Simulation summary

linear response in r2SCAN predicts that tetragonal InSnBi (I41md) has an electron-phonon coupling strength of 1.04.
linear response in r2SCAN predicts that ScW2C3 (P63/mcm) has an electron-phonon coupling strength of 0.25.
linear response in r2SCAN gives tetragonal PdPb3Bi2 (P4/nmm) an electron-phonon coupling strength of 1.71.
linear response in r2SCAN predicts that tetragonal Sm3Bi4 (P4/nmm) has an electron-phonon coupling strength of 1.15.
Experiment gives RuB2 (Pmmn) an electron–phonon coupling constant of 0.37 (polycrystal, by McMillan's formula, McMillan formula). linear response in r2SCAN gives ReB2-type ruthenium diboride (spin-orbit: if heavy) an electron-phonon coupling strength of 0.57.
linear response in r2SCAN gives trigonal Ti4CP3 (P-3m1) (spin-orbit: if heavy) an electron-phonon coupling strength of 0.29.
linear response in r2SCAN gives trigonal Ti2NbCN2 (P-3m1) an electron-phonon coupling strength of 0.61.
linear response in r2SCAN gives hexagonal ZrNb2C3 (P63/mmc) an electron-phonon coupling strength of 0.60.
linear response in r2SCAN gives tetragonal NdTh4As5 (I4/m) an electron-phonon coupling strength of 0.31.
linear response in r2SCAN predicts that cubic Sc3ZrN4 (Pm-3m) (spin-orbit: if heavy) has an electron-phonon coupling strength of 0.27.
linear response in r2SCAN predicts that TiMo2 (P-3m1) (spin-orbit: if heavy) has an electron-phonon coupling strength of 0.51.
linear response in r2SCAN predicts that orthorhombic Y3Ni2B6 (Immm) (spin-orbit: if heavy) has an electron-phonon coupling strength of 0.41.
linear response in r2SCAN gives ScTiAl6 (Fm-3m) (spin-orbit: if heavy) an electron-phonon coupling strength of 0.26.
linear response in r2SCAN gives monoclinic Al2B5 (C2/m) (spin-orbit: if heavy) an electron-phonon coupling strength of 0.40.
linear response in PBEsol gives Rb3Ag (P21/m) an electron-phonon coupling strength of 0.17.
linear response in r2SCAN gives ZrNb7 (R-3m) an electron-phonon coupling strength of 2.12.
linear response in r2SCAN gives monoclinic LiC5 (C2/m) (spin-orbit: if heavy) an electron-phonon coupling strength of 0.39.
linear response in r2SCAN gives orthorhombic Y3Ni2Be2Si4 (Immm) (spin-orbit: if heavy) an electron-phonon coupling strength of 0.31.
linear response in PBEsol gives monoclinic NbMo4N3 (C2/m) an electron-phonon coupling strength of 1.24.
linear response in r2SCAN predicts that tetragonal Zn3InO4 (I-42m) (spin-orbit: if heavy) has an electron-phonon coupling strength of 0.47.
linear response in r2SCAN predicts that rhombohedral Zr5C4N (R-3m) has an electron-phonon coupling strength of 0.37.
linear response in r2SCAN gives TcRuSi (Pnma) (spin-orbit: if heavy) an electron-phonon coupling strength of 0.65.
linear response in PBEsol predicts that rhombohedral SrPd2Ge (R-3m) has an electron-phonon coupling strength of 0.50.
linear response in r2SCAN gives tetragonal Ac2Rh3PdGe4 (P-4m2) an electron-phonon coupling strength of 0.87.
linear response in r2SCAN gives tetragonal Ti3NbC2N2 (P4/mmm) (spin-orbit: if heavy) an electron-phonon coupling strength of 0.68.
linear response in r2SCAN predicts that orthorhombic V3BN (Pnma) has an electron-phonon coupling strength of 0.57.
linear response in r2SCAN gives monoclinic Sc3O2S2 (C2/m) an electron-phonon coupling strength of 0.57.
linear response in r2SCAN gives monoclinic Y2BC (C2/m) (spin-orbit: if heavy) an electron-phonon coupling strength of 0.30.
linear response in r2SCAN gives rhombohedral molybdenum triboride (MoB3) (R-3m) an electron-phonon coupling strength of 0.24.
linear response in r2SCAN gives tetragonal ScTc2 (I4/mmm) an electron-phonon coupling strength of 0.21.
linear response in r2SCAN gives Y3ZrO (Pm-3m) an electron-phonon coupling strength of 0.50.
linear response in PBEsol predicts that CaMo6S8 (R-3) has an electron-phonon coupling strength of 1.04.